Computed values

rhombohedral aluminum carbide (space group R-3m) | HSE06 | volume: 11.4 Å³/atom; vs measured: volume = 11.42 Å³/atom (diffraction)
Th5Ge4Se (space group Immm), (011)-oriented surface | r2SCAN | work function: 3.34 eV
Rh6Sn4B (space group P63/mmc) | r2SCAN | net moment: 0.00 μB/atom
Y2CaO4 (space group Fd-3m) | r2SCAN | energy of formation: -3.63 eV/atom
SnWO4 (space group Pnna) | r2SCAN | bulk modulus: 82 GPa; vs measured: bulk modulus = 73.6 GPa (synchrotron powder XRD in a diamond-anvil cell)
PtGeSe (space group Pca21) | HSE06 | lattice thermal conductivity along a at 300 K by the Boltzmann equation in HSE06: 18.69 W/(m K) | lattice thermal conductivity along b at 300 K by the Boltzmann equation in HSE06: 15.39 W/(m K) | lattice thermal conductivity along c at 300 K by the Boltzmann equation in HSE06: 20.27 W/(m K) | free path beyond which half of the heat is carried at 300 K by the Boltzmann equation in HSE06: 140.4 nm | mean lattice thermal conductivity with one isotope of each element at 300 K by the Boltzmann equation in HSE06: 18.71 W/(m K) | share of the heat-carrying phonons' scattering that is by four-phonon collisions at 300 K by the Boltzmann equation in HSE06: 1.9 %
sillenite-type TiBi12O20 | r2SCAN | bulk modulus: 61 GPa
SrCaSn (space group Pnma), (201) surface | r2SCAN | surface energy: 0.73 J/m2
La2SnO5 (space group Pnma) | Slack's formula on r²SCAN's elastic constants | lattice thermal conductivity at 300 K by Slack's formula: 2.5 W/(m K)
barium hydroxide iodide (space group Pnma) | HSE06 | theoretical band gap: 5.17 eV
W5Ta (space group Cmmm) | derived from Eliashberg theory (on r²SCAN's linear response, with PBEsol's spin-orbit correction) | thermodynamic critical field at 0 K: 0 mT
SnHf3N (space group Cmcm) | PBEsol | net moment: 0.00 μB/atom
potassium pentavanadate (space group P31m) | r²SCAN+rVV10 | energy of formation: -2.57 eV/atom
thorium diselenide (space group Pnma) | r²SCAN+rVV10 | lattice thermal conductivity along a at 300 K by the Boltzmann equation in r2SCAN: 1.81 W/(m K) | lattice thermal conductivity along b at 300 K by the Boltzmann equation in r2SCAN: 1.53 W/(m K) | lattice thermal conductivity along c at 300 K by the Boltzmann equation in r2SCAN: 1.56 W/(m K) | free path beyond which half of the heat is carried at 300 K by the Boltzmann equation in r2SCAN: 16.6 nm | mean lattice thermal conductivity with one isotope of each element at 300 K by the Boltzmann equation in r2SCAN: 1.66 W/(m K) | share of the heat-carrying phonons' scattering that is by four-phonon collisions at 300 K by the Boltzmann equation in r2SCAN: 8.6 %
MgCd3S4 (space group I-42m), temperature: 300 | Boltzmann equation in r²SCAN+rVV10 | mean lattice thermal conductivity in r2SCAN with dispersion forces at 300 K: 7.21 W/(m K) | lattice thermal conductivity in its worst direction at 300 K by the Boltzmann equation in r2SCAN: 6.74 W/(m K) | ratio of the best direction's lattice thermal conductivity to the worst's at 300 K by the Boltzmann equation in r2SCAN: 1.11 | mean width of the phonons, as a share of their frequency, at 300 K by the Boltzmann equation in r2SCAN: 1.26 % | share of the lattice thermal conductivity that is tunnelling between modes at 300 K by the Boltzmann equation in r2SCAN: 1.44 %
Pt7Ca3Si4 (space group C2/m), compare: mixture | LDA against the same mixture relaxed again | energy in LDA above the mixture of its competing phases: 10 meV per atom
Au3Mg (space group Pm-3m) | r2SCAN | energy of formation: -0.39 eV/atom
BeY3Ge2 (space group Pnma), (102)-oriented surface | r²SCAN+rVV10 | surface energy: 1.47 J/m2
CoY2BaO5 (space group Imm2) | r²SCAN+U | energy of formation: -3.14 eV/atom
Al2Nb3C (space group P4132) | phonons alone in r²SCAN, at 300 K | mean free path of electrons at 300 K in r2SCAN, with any correction for spin-orbit coupling: 5.2 nm | phonon-limited resistivity at 300 K in r2SCAN, with any correction for spin-orbit coupling: 71.81 μΩ cm
SnNa2 (space group Cmcm) | r2SCAN | energy of formation: -0.22 eV/atom; vs measured: SnNa2 (phase not stated): formation enthalpy = -14.4 kcal/mol (298 K)
HfSrNaSbO6 (space group F-43m) | r2SCAN | energy of formation: -2.72 eV/atom
ScNiSn (space group Pnma) | r2SCAN | plasma energy in r2SCAN: 3.62 eV | resistivity at 300 K of a square wire 8 nm wide in r2SCAN: 37.5 μΩ cm | phonon-limited resistivity at 77 K by Ziman's formula in r2SCAN: 5.71 μΩ cm | Drude lifetime of the electrons at 300 K in r2SCAN: 11.7 fs | rise of the phonon-limited resistivity with temperature at 300 K: 0.355 % per K | ratio of the highest to the lowest resistivity by direction in r2SCAN: 1.79
AlB2-type yttrium diboride (space group P6/mmm) | r²SCAN with the coupling to phonons | Sommerfeld coefficient γ in r2SCAN, with any correction for spin-orbit coupling: 2.84 mJ/(mol K²)